compound  symmetry  functional  calculated band gap [eV]  lab value
K2Li4Lu4O9  C2/m  HSE06  5.29  -
Nb2TaYO6  Cmcm, No. 63  HSE06  1.98  -
AlCdCsSb2  Pnma, No. 62  HSE06+D3  0.41  -
CuB2O4  P42/mnm, No. 136  r2SCAN+U  2.13  CuB2O4 (tetragonal, I-42d): band gap = 4.0 eV (single crystal, optical absorption)
AuCuAgY3Te6  P3, No. 143  HSE06  1.48  -
TaTlO3F2  Cc, No. 9  HSE06  2.91  -
AlBiSe2  R-3m, No. 166  r²SCAN  0.00  -
BiRbF4  Pnma, No. 62  DD-r2SCANH with spin-orbit coupling  7.45  -
LaMgZnNbN4  I-4  HSE06  3.05  -
PtSnO4  P21212  HSE06  2.49  -
Ga3OCl5  P-1, No. 2  HSE06  4.73  -
CdCs4Te3  P42/mnm, No. 136  HSE06  2.35  -
ordered Ga2Te1.75Se1.25  P1, No. 1  HSE06  1.48  -
NbOI3  Cm, No. 8  r2SCAN+rVV10  1.43  -
TaBi2YBa4O12  Cm, No. 8  HSE06  2.47  -
Nb2LaBaO3N3  P1, No. 1  HSE06  2.82  -